Computed values

AlNaSi$_3$O$_8$ [P-1]; a learned potential, quasi-harmonic to first order, on a structure that the potential relaxed and DFT didn't; MLIP-predicted CLTE at T = 300 K, averaged over the three axes 7.96 ppm/K; mean linear thermal expansion coefficient from 300 to 1000 K predicted by a machine-learning potential 9.5 ppm/K; Grüneisen parameter γ at 300 K (MLIP) 0.67; α$_V$ K$_T$ (300 K, ML potential) 1.38 MPa/K [expt.: linear thermal expansion coefficient = 9.63 10⁻⁶/K (295 K)]
ZnTi$_4$N$_3$ (zinc titanium nitride) [Cmcm]; a learned potential, quasi-harmonic to first order, on a structure that the potential relaxed and DFT didn't; MLIP-predicted CLTE at T = 300 K, averaged over the three axes 7.7 ppm/K; mean linear thermal expansion coefficient from 300 to 1000 K predicted by a machine-learning potential 9.0 ppm/K; Grüneisen parameter γ at 300 K (MLIP) 1.56; α$_V$ K$_T$ (300 K, ML potential) 4.47 MPa/K; linear thermal expansion coefficient along the a axis at 300 K from a machine-learning potential 7.0 ppm/K; b-axis CTE at 300 K (ML potential) 9.2 ppm/K
ZnBa$_2$TeO$_6$ [Fm-3m]; a learned potential, quasi-harmonic to first order, on a structure that the potential relaxed and DFT didn't; MLIP-predicted CLTE at T = 300 K, averaged over the three axes 11.1 ppm/K; mean linear thermal expansion coefficient from 300 to 1000 K predicted by a machine-learning potential 12.4 ppm/K; Grüneisen parameter γ at 300 K (MLIP) 1.83; α$_V$ K$_T$ (300 K, ML potential) 4.59 MPa/K; linear thermal expansion coefficient along the a axis at 300 K from a machine-learning potential 11.1 ppm/K; b-axis CTE at 300 K (ML potential) 11.1 ppm/K
Co$_3$Be$_2$B (cobalt beryllium boride) [Cmmm]; a learned potential, quasi-harmonic to first order, on a structure that the potential relaxed and DFT didn't; MLIP-predicted CLTE at T = 300 K, averaged over the three axes 10.2 ppm/K; mean linear thermal expansion coefficient from 300 to 1000 K predicted by a machine-learning potential 12.1 ppm/K; Grüneisen parameter γ at 300 K (MLIP) 1.71; α$_V$ K$_T$ (300 K, ML potential) 6.68 MPa/K; linear thermal expansion coefficient along the a axis at 300 K from a machine-learning potential 13.4 ppm/K; b-axis CTE at 300 K (ML potential) 8.2 ppm/K
Y$_2$GeS [I4$_1$/amd]; a learned potential, quasi-harmonic to first order, on a structure that the potential relaxed and DFT didn't; MLIP-predicted CLTE at T = 300 K, averaged over the three axes 10.3 ppm/K; mean linear thermal expansion coefficient from 300 to 1000 K predicted by a machine-learning potential 10.8 ppm/K; Grüneisen parameter γ at 300 K (MLIP) 1.48; α$_V$ K$_T$ (300 K, ML potential) 2.49 MPa/K; linear thermal expansion coefficient along the a axis at 300 K from a machine-learning potential 10.3 ppm/K; b-axis CTE at 300 K (ML potential) 10.3 ppm/K
YAlO3 [Pnma]; a learned potential, quasi-harmonic to first order, on a structure that the potential relaxed and DFT didn't; MLIP-predicted CLTE at T = 300 K, averaged over the three axes 6.5 ppm/K; mean linear thermal expansion coefficient from 300 to 1000 K predicted by a machine-learning potential 8.3 ppm/K; Grüneisen parameter γ at 300 K (MLIP) 1.39; α$_V$ K$_T$ (300 K, ML potential) 4.06 MPa/K; linear thermal expansion coefficient along the a axis at 300 K from a machine-learning potential 2.7 ppm/K; b-axis CTE at 300 K (ML potential) 8.0 ppm/K [expt.: linear thermal expansion coefficient = 8.2 10⁻⁶/K]
Nd3Te4 [I-43d]; a learned potential, quasi-harmonic to first order, on a structure that the potential relaxed and DFT didn't; MLIP-predicted CLTE at T = 300 K, averaged over the three axes 14.6 ppm/K; mean linear thermal expansion coefficient from 300 to 1000 K predicted by a machine-learning potential 14.8 ppm/K; Grüneisen parameter γ at 300 K (MLIP) 1.89; α$_V$ K$_T$ (300 K, ML potential) 2.58 MPa/K; linear thermal expansion coefficient along the a axis at 300 K from a machine-learning potential 14.6 ppm/K; b-axis CTE at 300 K (ML potential) 14.6 ppm/K
Ba2La2ZnW2O12 [R-3]; a learned potential, quasi-harmonic to first order, on a structure that the potential relaxed and DFT didn't; MLIP-predicted CLTE at T = 300 K, averaged over the three axes 10.8 ppm/K; Grüneisen parameter γ at 300 K (MLIP) 1.52; α$_V$ K$_T$ (300 K, ML potential) 3.77 MPa/K; linear thermal expansion coefficient along the a axis at 300 K from a machine-learning potential 6.0 ppm/K; b-axis CTE at 300 K (ML potential) 6.0 ppm/K; linear thermal expansion coefficient α$_c$ at 300 K calculated with a machine learning interatomic potential 20.4 ppm/K
YAg$_4$Al$_2$ intermetallic [I4/mmm]; a learned potential, quasi-harmonic to first order, on a structure that the potential relaxed and DFT didn't; MLIP-predicted CLTE at T = 300 K, averaged over the three axes 15.8 ppm/K; mean linear thermal expansion coefficient from 300 to 1000 K predicted by a machine-learning potential 16.3 ppm/K; Grüneisen parameter γ at 300 K (MLIP) 2.16; α$_V$ K$_T$ (300 K, ML potential) 4.74 MPa/K; linear thermal expansion coefficient along the a axis at 300 K from a machine-learning potential 16.3 ppm/K; b-axis CTE at 300 K (ML potential) 16.3 ppm/K
ScTi$_4$Se$_8$ (scandium titanium selenide) [C2]; a learned potential, quasi-harmonic to first order, on a structure that the potential relaxed and DFT didn't; MLIP-predicted CLTE at T = 300 K, averaged over the three axes 13.1 ppm/K; mean linear thermal expansion coefficient from 300 to 1000 K predicted by a machine-learning potential 13.7 ppm/K; Grüneisen parameter γ at 300 K (MLIP) 1.246; α$_V$ K$_T$ (300 K, ML potential) 2.29 MPa/K; linear thermal expansion coefficient along the a axis at 300 K from a machine-learning potential 13.5 ppm/K; b-axis CTE at 300 K (ML potential) 13.5 ppm/K
YHfZr$_2$N$_4$ (yttrium hafnium zirconium nitride) [R3m]; a learned potential, quasi-harmonic to first order, on a structure that the potential relaxed and DFT didn't; MLIP-predicted CLTE at T = 300 K, averaged over the three axes 6.3 ppm/K; mean linear thermal expansion coefficient from 300 to 1000 K predicted by a machine-learning potential 7.3 ppm/K; Grüneisen parameter γ at 300 K (MLIP) 1.73; α$_V$ K$_T$ (300 K, ML potential) 4.57 MPa/K; linear thermal expansion coefficient along the a axis at 300 K from a machine-learning potential 6.1 ppm/K; b-axis CTE at 300 K (ML potential) 6.1 ppm/K